DFT results

Crystal & Space group & Functional & Atomic volume [Å3/atom] & measured \\
\hline
cubic ZnTe & - & r2SCAN & 28.6 & volume = 28.08 Å³/atom (diffraction) \\
orthorhombic Li2KAs & Pmmn & r2SCAN+rVV10 & 22.9 & - \\
monoclinic KSbS2 & P21/c & r2SCAN+rVV10 & 29.8 & - \\
orthorhombic Ga3Pt5 & Cmmm & r2SCAN & 14.9 & volume = 14.74 Å³/atom (diffraction) \\
tetragonal Al4InP5 & I-4 & r2SCAN+rVV10 & 21.3 & - \\
hexagonal Ga2SrAs2 & P63/mmc & r2SCAN & 24.4 & - \\
Zr2Re6Pt & Immm & r2SCAN & 16.2 & - \\
orthorhombic Mo2BC & Cmcm & r2SCAN & 10.3 & - \\
hexagonal ZrSc2Sb2Te & P63/mmc & r2SCAN & 25.3 & - \\
rhombohedral Sn2K2O3 & R-3m & r2SCAN & 24.1 & - \\
tetragonal GaSrSi & I41md & r2SCAN & 23.6 & - \\
tetragonal Al2Pt2Sr & P4/nmm & r2SCAN+rVV10 & 19.5 & - \\
monoclinic GeOsSe & P21/c & r2SCAN+rVV10 & 17.3 & - \\
monoclinic Ga2ZnAsP2H3Se & P21 & HSE06 & 18.6 & - \\
orthorhombic K2TeS2 & Cmc21 & r2SCAN & 29.6 & - \\
tetragonal GaCs2F5 & P4/mmm & r2SCAN & 21.6 & - \\
NbOSBr & C2/m & r2SCAN+rVV10 & 21.2 & - \\
tetragonal CaLiN & P4/nmm & rev-vdW-DF2 & 11.9 & - \\
rhombohedral Bi2AgKS4 & R-3m & r2SCAN & 24.7 & - \\
hexagonal CuSrSi & P63/mmc & r2SCAN & 22.6 & - \\
KReP2 & P63/mmc & r2SCAN+rVV10 & 18.9 & - \\
hexagonal CuCaSb & P63/mmc & r2SCAN & 23.4 & volume = 23.29 Å³/atom (diffraction) \\
half-Heusler PtScSb & - & r2SCAN & 21.4 & - \\
tetragonal LaOCl & - & r2SCAN & 19.8 & volume = 19.46 Å³/atom (diffraction) \\